First-principles data

crystal, space group, expt., functional, remark, result
L12 FePt3, -, a = 3.88 Å (L1_2), DFT-r2SCAN, -, unit-cell edge length a 3.884 Å
rhombohedral AgAsSe2, No. 166, "AgAsSe2 (rocksalt (B1), Fm-3m): band gap 0.9 eV", r2SCANh, -, theoretical Eg (direct) 1.28 eV
portlandite Ca(OH)2, -, -, revPBE, -, NAC-corrected ω_max at Γ 3747 cm⁻¹
tetragonal YB4, No. 127, volume 10.16 Å³/atom (diffraction), DFT-HSE06, -, atomic volume 10.0 A^3/atom
cubic CoSe2, Pa-3, volume 16.76 Å³/atom (diffraction), RPBE, -, atomic volume 17.2 A^3/atom
monoclinic CrP4, No. 15, -, r2SCANh, -, net magnetic moment μ 0.40 μ_B/atom
rock-salt NaH, -, -, DFT-HSE06, -, theoretical band gap 4.84 eV
braunite Mn7SiO12, -, "formation enthalpy -4260 kJ/mol, or -2.2076 eV/atom (braunite, 298.15 K)", BLYP, -, E_f -1.92 eV atom⁻¹
rock-salt KCl, -, "shear modulus 9.4 GPa (sylvite, single crystal, 298 K), Young's modulus 25 GPa (cubic, 293 K, polycrystal average from single-crystal data), Poisson's ratio 0.279 (295 K, Voigt-Reuss-Hill average of measured elastic constants), C11 39.8 GPa (rock-salt, single crystal, 293 K), C12 6.6 GPa (single crystal, 300 K, adiabatic)", optB86b-vdW, -, shear modulus of a randomly oriented polycrystal 10.5 GPa; Young's modulus (isotropic average) 26.7 GPa; ν (polycrystalline) 0.274; C11 49.2 GPa; C12 4.9 GPa; C13 4.9 GPa
Ti2InC MAX phase, -, -, r2SCAN+D4, without LO-TO splitting, highest optical phonon frequency at Γ 637 cm⁻¹
CsCl-type CsBr, -, formation enthalpy -392 kJ/mol (cubic), PBE+D3, -, E_f -1.83 eV atom⁻¹
B2 MgAg, -, volume 18.00 Å³/atom (diffraction), r2SCAN+D3, -, atomic volume 17.5 A^3/atom
layered perovskite Sr2RuO4, I4/mmm, "a = 3.873, c = 12.732 Å (diffraction)", B3LYP, -, unit-cell edge length a 3.914 Å; length of lattice vector c 12.857 Å
tetragonal Cs2Hg6S7, No. 102, -, DFT-r2SCAN, -, cohesive energy 2.19 eV atom⁻¹
C14 ScMn2, -, -, BEEF-vdW, -, net magnetic moment μ 0.07 μ_B/atom
tetragonal VMoO5, No. 85, "optical gap 0.9 eV (direct allowed extrapolation, lower of two edges, photoacoustic spectroscopy)", HSEsol, -, theoretical band gap 3.01 eV
red bronze KMo3O9, -, -, r2SCAN+D4, -, net magnetic moment μ 0.00 μ_B/atom
YMnO3, P63cm, "ordered moment 3.3 μB (hexagonal, for Mn, 10 K, neutron powder diffraction)", PBE+D3, -, site-resolved spin magnetic moment of Mn 3.04 μB
ZnMoO4, P-1, "static permittivity 8.67 (ceramic, microwave frequency)", DFT-PBE, -, static dielectric constant 9.2
L12 Zr3Al, -, Young's modulus 135 GPa (L1_2), HSE06+D3, -, shear modulus of a randomly oriented polycrystal 71.3 GPa; Young's modulus (isotropic average) 177 GPa; ν (polycrystalline) 0.241; C11 178 GPa; C12 82.1 GPa; C13 82.1 GPa
brown phase BaNd2CuO5, -, -, PBE0, 4f moments left out, net magnetic moment μ 0.11 μ_B/atom
NaCl-type AgF, -, a = 4.94 Å (rock-salt), DFT-HSE06, -, unit-cell edge length a 4.998 Å
BaMn2P2, I4/mmm, "a = 4.038, c = 13.065 Å (ThCr2Si2-type tetragonal, 300 K, powder XRD)", BEEF-vdW, -, unit-cell edge length a 4.005 Å; length of lattice vector c 12.973 Å
fcc Cu, -, a = 3.61 Å (cubic), optB86b-vdW, -, unit-cell edge length a 3.601 Å
antiferroelectric orthorhombic NaNbO3, No. 57, "a = 5.501, b = 5.562, c = 15.537 Å (diffraction, on the paper's own axes)", HSE06+D3, -, unit-cell edge length a 5.436 Å; unit-cell edge length b 5.509 Å; length of lattice vector c 15.300 Å
hexagonal Nd3Ga3Ge2O10S3, No. 190, -, PBE0, -, E_f -2.26 eV atom⁻¹
alpha-CoI2, P-3m1, formation enthalpy -88.7 kJ/mol (298 K), HSE06+D3, D3 may have made this false, E_f -0.58 eV atom⁻¹
hexagonal Sc5Pb3, No. 193, formation enthalpy -490.4 kJ/mol (high-temperature direct synthesis calorimetry), revTPSS, -, E_f -0.53 eV atom⁻¹
Fe3C-type Pd3Si, -, -, "MACE-MPA-0 (a learned potential that was trained on PBE), at its own relaxed structure and not DFT's", -, atomic volume 14.9 A^3/atom
klockmannite CuSe, -, "formation enthalpy -39.6 kJ/mol (at 298 K, by calorimetry)", r2SCANh, -, E_f -0.21 eV atom⁻¹
arcanite (K2SO4), -, -, BLYP, -, NAC-corrected ω_max at Γ 1108 cm⁻¹
calcite-type FeBO3, No. 167, "a = 4.626, c = 14.496 Å (calcite structure)", DFT-r2SCAN, -, unit-cell edge length a 4.622 Å; length of lattice vector c 14.481 Å